DFT results

We ran r2SCAN+U on Mn1 O6 Pt1 Rh2 in R3 and found that its mean atomic volume is 10.9 Å³ per atom.
When the (021) surface of LiMg5Sn5VN12 in Pc is calculated with r2SCAN meta-GGA (remark: may be polar), the surface formation energy is 1.71 J/m².
We ran r2SCAN meta-GGA on Sm3VO7 in P21/c and found that its mean atomic volume is 14.4 Å³ per atom.
When Ag2 Al2 S1 Te3 in C2 is calculated with AMSET without the carriers' screening of phonons (r2SCAN's bands fitted to HSE06's, with spin-orbit coupling), the AMSET-calculated hole mobility μ_h at 600 K is 18 cm² V⁻¹ s⁻¹, the maximum p-type power factor at 600 K from AMSET is 5.9 μW/(cm K²), the AMSET-predicted Seebeck coefficient α at n_h = 10¹⁹ cm⁻³ and T = 600 K is 360 uV/K, the p-type zT_max at 600 K for an assumed κ_lat is 0.28, the hole drift mobility along the second-best axis at T = 600 K from AMSET is 14 cm² V⁻¹ s⁻¹ and the Fröhlich scattering rate for holes in the pristine material at 600 K is 112.3 per ps.
We ran r2SCAN meta-GGA on As1 Ge1 K1 Mg3 in P4/nmm and found that its mean atomic volume is 24.0 Å³ per atom.
We ran r2SCAN meta-GGA on Al1 Ga1 In1 Sb3 in Imm2 and found that its ion-clamped dielectric constant (r²SCAN) is 13.20.
When Ba1 La2 Mn1 S4 Se1 in I4/mcm (wavelength: 193) is calculated with HSE06 with independent particles, the absorption coefficient α at λ = 193 nm from the HSE06 band structure is 120.53 per μm and the electronic contribution to the relative permittivity from HSE06 bands at the independent-particle level is 6.09.
When palladium dioxide in Fd-3m (carriers: electrons) is calculated with full matrix elements in PBEsol, on HSE06's bands, the μ_n computed using full matrix elements is 65 cm² V⁻¹ s⁻¹.
We ran HSE06 hybrid DFT on Be1 Ga2 O4 in Pnma (carriers: electrons) and found that its min[E_CB2(k) − E_CB1(k)] for k near the CBM (HSE06) is 2.03 eV and its minimum vertical separation between the two lowest conduction bands near the CBM (HSE06, up to 5 eV) is 2.03 eV.
When the (011) surface of platinum digermanide in Pnnm is calculated with r2SCAN meta-GGA, the surface formation energy is 0.96 J/m².
When the (010) surface of calcium gallate in P2_12_12_1 is calculated with DFT (PBEsol), the surface formation energy is 0.99 J/m².
We ran r2SCAN meta-GGA on Ag1 Ir3 O8 in P2 and found that its D_calc is 10.19 g/cm3, its energy relative to the most stable decomposition products is 91 meV/atom, its cohesive energy E_c is 4.57 eV per atom and its N(E_F) is 0.54 per eV per atom.
When Cu1 Ga1 Ge4 Ni4 Ti5 in R3m is calculated with HSE06 hybrid DFT, the computed electronic band gap is 0.69 eV.
When hafnium silicate in I4_1/amd (temperature: 300) is calculated with Boltzmann equation in PET-MAD, on a structure that the potential relaxed and DFT didn't, the Tr(κ_L)/3 at room temperature (BTE, ML interatomic potential) is 21.41 W m-1 K-1, the κ_L along the highest-κ_L direction (BTE, MLIP, 300 K) is 26.77 W m-1 K-1, the lattice thermal conductivity along the least conductive direction at room temperature (BTE, machine-learned potential) is 18.73 W m-1 K-1, the ratio of κ_L along the most conductive direction to that along the least conductive at room temperature (Boltzmann transport, ML interatomic potential) is 1.43, the orientation-averaged phonon thermal conductivity at room temperature excluding phonon-isotope scattering (BTE with MLIP force constants) is 21.57 W m-1 K-1 and the MLIP-predicted mean relative line width of the phonon modes at room temperature from the Peierls-Boltzmann equation is 0.95 %. As measured, it has a thermal conductivity of 11 W/(m K) (polycrystal, 295 K).
When YMgAu4 in F-43m is calculated with Meep, on r2SCAN, the polarization extinction ratio (PER) of the wire grid at 193 nm is 18.7 dB and the optical transmission through the wire-grid polarizer (WGP) at 193 nm is 27 %.
We ran r2SCAN meta-GGA on the (0001) surface of Ag1 S2 Sc1 in R-3m (remark: perhaps lowered by a distortion) and found that its surface formation energy is 0.50 J/m².
When Ag3Au3In in Cm is calculated with r2SCAN meta-GGA, the E_form is -0.09 eV per atom.
When P1 S3 Y3 in R3c is calculated with r2SCAN meta-GGA, the D_calc is 4.44 g/cm3 and the cohesive energy E_c is 5.71 eV per atom.
When the (114) surface of GeSi3 in I-42d is calculated with r2SCAN meta-GGA (remark: may be polar), the surface formation energy is 1.50 J/m².
We ran r2SCAN meta-GGA on Sc2O2Te in C2/c and found that its E_form is -3.04 eV per atom.
We ran derived from HSE06 and from r2SCAN's bands fitted to HSE06's (with spin-orbit coupling) on Br5 Ca4 Sb1 in Cmmm (temperature: 300, bands: hse06, carriers: holes, doping: 19) and found that its computed E_gap with SO coupling is 2.37 eV.
We ran r2SCAN+rVV10 on Ga3 In1 N4 O1 Zn1 in R3m and found that its mean atomic volume is 12.2 Å³ per atom.
When Ba2 Cu1 Ni2 in Cm is calculated with r2SCAN meta-GGA, the maximum local moment m_max is 0.11 μ_B, the μ_0M_s is 0.00 T, the abs((N_↑ − N_↓)/(N_↑ + N_↓)) at E_F is 0.00 % and the energy of the lowest non-ferromagnetic order relative to the ferromagnetic state is -20 meV per magnetic atom.
We ran r2SCAN+U on Cr3 O14 P4 in P-1 (remark: the magnetic order is undecided) and found that its net magnetic moment μ is 0.10 μ_B/atom.